Crystal & Space group & Theory & Volume [Å3/atom] & measured \\
\hline
zinc blende silver iodide & - & r²SCAN & 36 & volume 34.31 Å³/atom (diffraction) \\
Na4Sr2SiP4 & Cc & r²SCAN & 25 & - \\